| Compound | Space group | System | Method | Remark | Result | experiment |
|---|---|---|---|---|---|---|
| ordered CdSe0.5Te0.5 | P-4m2 | under uniaxial strain of -1.5% in the [001] direction | Stillinger-Weber (force field) | - | average volume per atom 30.6 A^3/atom | - |
| ordered Sn0.25Si0.125Ge0.625 | Cm | biaxially strained by +3% in the (001) plane | PET-MAD-S 1.6 (machine-learned potential) | - | strain energy 14.67 meV atom⁻¹; avg. in-plane stress (+ = tension) 3.021 GPa | - |
| NaSbS2 | C2/c | - | DFT-LDA | - | average volume per atom 21.8 A^3/atom | NaSbS2 (P-1): volume 23.95 Å³/atom (diffraction) |
| MnCo5 | P-62m | - | LDA (VWN) | - | DOS near EF (about ±0.2 eV) 1.772 states/eV per atom | - |
| Al5Zn | P-6m2 | - | HSE06 hybrid DFT | - | lowest zone-center optical phonon frequency (negative if imaginary) 27.02 cm-1 | - |
| Ba3Al3Ge2SbO14 | P321 | - | r2SCAN meta-GGA | - | average volume per atom 14.2 A^3/atom | - |
| Cu2ZnY2Se5 | Cm | - | MACE-MPA-0 (machine-learned potential) | - | lowest zone-center optical phonon frequency (negative if imaginary) 20.45 cm-1 | - |
| BiN2F5 | Immm | - | HSE06+D3(BJ) | - | lowest zone-center optical phonon frequency (negative if imaginary) 37.19 cm-1 | - |
| CaP4 | P21/c | - | HLE16 | - | theoretical electronic band gap 1.21 eV | - |
| TaFeNiGa | I-4m2 | - | SevenNet-0 (machine-learned potential) | - | average volume per atom 13.2 A^3/atom | - |
| Ca2MnI6 | P-31m | - | rVV10 | doubtful | effective mass of electrons 2.45 m_0 | - |
| MgAs2 | Pna21 | - | DFT (PBEsol) | - | bulk modulus K 45 GPa | - |
| LaRuGa5 | P4/mmm | - | PET-OMAD-S (machine-learned potential) | - | lowest zone-center optical phonon frequency (negative if imaginary) 67.95 cm-1 | - |
| ordered Mg0.25Zn0.75S | Amm2 | - | WC | - | theoretical lowest direct band-gap energy E_dir 2.123 eV | Mg0.25Zn0.75S (alloy, P63mc): band gap 3.95 eV (film, 300 K, optical transmission) |
| InGa3NP2As | Pmm2 | -3% biaxial strain in the (001) plane | r2SCAN meta-GGA | - | lattice parameter along the a axis 3.715 Å; b-axis lattice constant 7.364 Å; c-axis lattice parameter 5.518 Å; density 5.223 g/cm^3; average nearest-neighbor distance ⟨dNN⟩ 2.172 Å; smallest first-neighbour distance of gallium 1.962 Å | - |
| VIr3 | Pm-3m | under an applied pressure of 9 GPa | BEEF-vdW | - | lowest zone-center optical phonon frequency (negative if imaginary) 125.7 cm-1 | - |